We ran r2SCAN meta-GGA on AlCo₃O₆ (R3) and found that its formation energy is -1.80 eV per atom.
When Zr₂Sc₂O (Fd3̄m) is calculated with r²SCAN+rVV10, the formation energy is -1.03 eV per atom.
When ordered Hf₀.₅Ti₀.₅O₂ (Pca2₁) is calculated with r2SCAN meta-GGA, the formation energy is -3.51 eV per atom. Experimentally, HfTiO4 (orthorhombic alpha-PbO2 type, disordered, Pbcn) has a formation enthalpy of -2034 kJ/mol (powder, 298 K, oxide-melt solution calorimetry with tabulated oxide enthalpies).
When Cd₄GeTeS₅ (Cc) is calculated with r2SCAN meta-GGA, the formation energy is -0.66 eV per atom.
We ran HSE06 hybrid DFT on BiSmO₃ (R3̄) and found that its formation energy is -2.29 eV per atom.
When Bi2MgO6 (P42/mnm) is calculated with r²SCANh, the formation energy is -1.35 eV per atom.
We ran HSE06 hybrid DFT on GaHgCuGeTe₅ (C2) and found that its formation energy is -0.26 eV per atom.
When AlZn₂CuPd₂ (P4/mmm) is calculated with r2SCAN meta-GGA, the formation energy is -0.54 eV per atom.
When In₃Se₂S₂ (R3̄m) is calculated with r²SCAN+rVV10, the formation energy is -0.67 eV per atom.
We ran r²SCAN+rVV10 on HgBiSb (Cm) and found that its formation energy is 0.05 eV per atom.
We ran r²SCAN+rVV10 on NO₂W₂F₁₃ (P1̄) and found that its formation energy is -2.35 eV per atom.
When VHf₃B₈ (P6/mmm) is calculated with DFT-LDA, the formation energy is -1.00 eV per atom.
When hexagonal niobium diboride is calculated with r2SCAN meta-GGA, the formation energy is -0.75 eV per atom. In the lab, NbB2 (P6/mmm) shows a formation enthalpy of -246.9 kJ/mol, or -0.853 eV/atom (hexagonal).
We ran HSE06 hybrid DFT on CuHg2AlTe4 (P2221) and found that its formation energy is -0.38 eV per atom.
When nickel(IV) oxide (R3̄m) is calculated with r2SCAN meta-GGA, the formation energy is -0.89 eV per atom.
We ran r²SCAN+U on V₃AlKO₈ (Cm) and found that its formation energy is -2.63 eV per atom.
We ran DFT (PBEsol) on Ge₄MoO₁₁ (P1̄) and found that its formation energy is -1.76 eV per atom.
We ran r2SCAN meta-GGA on AgCsF₂ (P4/mmm) and found that its formation energy is -2.00 eV per atom.
We ran r2SCAN meta-GGA on RbNbO2F2 (Ama2) and found that its formation energy is -3.10 eV per atom.
We ran r2SCAN meta-GGA on Zn₂HgSe₃ (Imm2) and found that its formation energy is -0.64 eV per atom.
We ran DFT (PBEsol) on NbDyB₄ (P6/mmm) and found that its formation energy is -0.82 eV per atom.
We ran r²SCAN+U on WMoO6 (P21/c) and found that its formation energy is -2.05 eV per atom.
When Au₃Si₄P₄H (R3m) is calculated with DFT (PBEsol), the formation energy is -0.13 eV per atom.
We ran r²SCAN+rVV10 on alpha-sodium metathioantimonite and found that its formation energy is -0.81 eV per atom.
When ZrCuTlTe₃ (Cmcm) is calculated with r2SCAN meta-GGA, the formation energy is -0.69 eV per atom.
When ThZnSbN (P4/nmm) is calculated with r2SCAN meta-GGA, the formation energy is -1.18 eV per atom.
When magnesium germanium diarsenide (Pna2₁) is calculated with HSE06 hybrid DFT, the formation energy is -0.33 eV per atom.
We ran r²SCAN+rVV10 on Rb3InAs2 (Ibam) and found that its formation energy is -0.59 eV per atom.
When Al₄Ir (C2/m) is calculated with r2SCAN meta-GGA, the formation energy is -0.54 eV per atom.
We ran r²SCAN+rVV10 on Zn2InPS2 (Pca21) and found that its formation energy is -0.73 eV per atom.
We ran DFT (PBEsol) on Al₄Na₂O₇ (P3̄) and found that its formation energy is -2.75 eV per atom.
We ran r²SCAN+rVV10 on HgNbS2 (Pmc21) and found that its formation energy is -0.94 eV per atom.